Simulation summary

Compound	Space group	Case	Method	Result	lab value
Al3P2As	P3m1	under uniaxial strain of +1.5% in the [1-100] direction, other dimensions fixed	r²SCANh	calculated smallest direct gap 3.321 eV	-
Sc4GeO8	C2/m	-	DD-r²SCANH	calculated smallest direct gap 6.492 eV	-
Ca6S5Se	C2/m	under uniaxial strain of -3% in the [100] direction, other dimensions fixed	hybrid DFT (HSE06)	calculated smallest direct gap 3.856 eV	-
Ga3BP3Sb	Amm2	at the lattice parameters of Al3BP3Sb	GW (G₀W₀@PBE)	calculated smallest direct gap 1.409 eV	-
sodium platinum sulfide Na2PtS2	Cmc21	-	SCAN0	calculated smallest direct gap 3.776 eV	-
lithium zinc aluminum oxide LiZn2AlO4	I-42m	-	optB88-vdW	calculated smallest direct gap 2.601 eV	-
In3Al2GaSb6	P31m	+1.5% biaxial strain in the (0001) plane, other dimensions held	PBE0-1/3	calculated smallest direct gap 1.767 eV; energy relative to the unstrained cell 5.577 meV/atom; mean in-plane stress, positive in tension 1.821 GPa	-
Rb2CsKAg4S4	C2/m	(100) in-plane biaxial strain of +2%	GLLB-SC	calculated smallest direct gap 1.426 eV	-
Ag3TeF	R3	-	r²SCAN+D3(BJ)	calculated smallest direct gap 1.189 eV	-
barium oxide (BaO)	P63/mmc	pressurized to 6 GPa	M08-HX	calculated smallest direct gap 4.997 eV	BaO (NaCl type, Fm-3m) at ambient pressure: smallest direct gap 3.98 eV (single crystal, 2 K, direct gap at X point)
magnesium cadmium sulfide MgCdS2	R-3m	-	hybrid DFT (HSE06)	calculated smallest direct gap 2.584 eV	-
HfSn2SSe5	P3m1	-	hybrid DFT (HSE06)	calculated smallest direct gap 1.722 eV	-
MgHg2Zn3O6	P3m1	-	r²SCANh	calculated smallest direct gap 0.585 eV	-
stannous chloride (SnCl2)	C2/m	(100) in-plane biaxial strain of +2.4%	DD-RSH-CAM	calculated smallest direct gap 3.847 eV	unstrained SnCl2 (Pnma): band gap 3.9 eV (300 K, diffuse reflectance)
Mg6SSe2Te3	Pm	+2.4% biaxial strain in the (100) plane	hybrid DFT (HSE06)	calculated smallest direct gap 2.861 eV	-
boron sulfide (B2S3)	Cmc21	-0.5% [100] uniaxial strain	r²SCAN+D3(BJ)	calculated smallest direct gap 2.323 eV	-
potassium strontium rhodium fluoride KSrRhF6	P312	(11-20) in-plane biaxial strain of +1%	DFT (r2SCAN)	calculated smallest direct gap 2.635 eV	-
scandium silver telluride ScAgTe2	P-4m2	-	HSE06+D3	calculated smallest direct gap 2.682 eV; energy relative to the P-3m1 structure 99.79 meV/atom	-
In2Al2AsSb3	P-4m2	-	hybrid DFT (HSE06)	calculated smallest direct gap 0.970 eV; hole mass (harmonic mean over directions) 0.142 m_e; shear modulus (Hill average) 29.51 GPa; Young's modulus (Hill average) 74.72 GPa; elastic constant C11 98.12 GPa; elastic constant C12 22.01 GPa	-
scheelite-type calcium molybdate	I41/a	-	BLYP	calculated smallest direct gap 3.345 eV	band gap 3.87 eV (powder, optical band gap)
rubidium cesium technetium oxide Rb2CsTcO4	I-4	-	DFT (PBEsol)	calculated smallest direct gap 1.268 eV	-
Ca3AlGa2Si2NbO14	C2	+0.5% [100] uniaxial strain	AM05	calculated smallest direct gap 3.852 eV	-
SrZnNBr	R-3m	-	hybrid DFT (HSE06)	calculated smallest direct gap 2.464 eV	-
AgAlS2	P42/m	-	hybrid DFT (HSE06)	calculated smallest direct gap 4.067 eV	AgAlS2 (chalcopyrite, I-42d): band gap 3.13 eV